Within SevenNet-0 (machine-learned potential), a sheet of TlI is found to have a lowest zone-centre optic mode frequency (negative when imaginary) of 18.57 cm-1.

Within SCAN, O8 Ti2 V1 W1 (C222, no. 21) (uniaxial strain ε = +2.4% along [010]) is found to have a density of states within about 0.4 eV of the Fermi energy of 0.367 states/eV per atom, a near-E_F spin polarization of 65.58 % and a maximum local spin moment of 1.967 μB.

Within PBE, ZnO (F-43m) is found to have a volume of 12 A^3/atom. Experimentally, ZnO (P63mc) has a volume of 11.90 Å³/atom (293 K, diffraction).

PbZrO3 (lead(II) zirconate) (Amm2, no. 38) (at a pressure of 1.5 GPa) was studied in PBE, where its volume equals 15 A^3/atom. Experiment gives PbZrO3 (Amm2) at ambient pressure a volume of 14.36 Å³/atom (diffraction).

3C-SiC (F-43m) was studied in r2SCAN (remark: doubtful: it includes the strain energy of another functional's geometry), where its structural energy difference relative to the R3m form equals 0.12 meV atom⁻¹.

Within LAK, Ge1 O6 Si2 (C2, no. 5) ((001) in-plane biaxial strain of -2.4%) is found to have a calculated band gap of 5.6 eV.

Nb1 S8 V3 (C2/m, no. 12) was studied in PBEsol, where its volume equals 16 A^3/atom.

Co1 Zn1 (P-6m2, no. 187) was studied in PBE, where its density of states within about 0.2 eV of the Fermi energy equals 1.095 states/eV per atom, its average band velocity magnitude at E_F equals 2.695 10⁵ m/s, its near-E_F spin polarization equals -62.66 % and its maximum local spin moment equals 1.403 μB.

Within LDA (VWN), rock-salt lanthanum monoantimonide (at a pressure of 1 GPa) is found to have a calculated band gap of 0.0 eV. When LaSb (NaCl type, Fm-3m) at ambient pressure is measured, the band gap is 0 eV (a metal, no gap).

Within r2SCAN, TaNb2N3 (Immm) is found to have a volume of 11 A^3/atom.

Ca1 Ga3 H3 Sn3 Sr2 (R3, no. 146) was studied in PBEsol, where its stiffness matrix element C13 equals 20.31 GPa, its stiffness matrix element C33 equals 55.06 GPa, its stiffness matrix element C44 equals 31.56 GPa, its Poisson's ratio ν_H in the Hill approximation equals 0.202, its longitudinal sound velocity v_l (polycrystalline) equals 4.136 km/s and its transverse elastic wave velocity in the polycrystal equals 2.529 km/s.

high quartz (silicon(IV) oxide) was studied in HSE06@PBE, where its calculated band gap equals 7.4 eV. Measurements on SiO2 (quartz, P3121) find a band gap of 9.0 eV (approximate).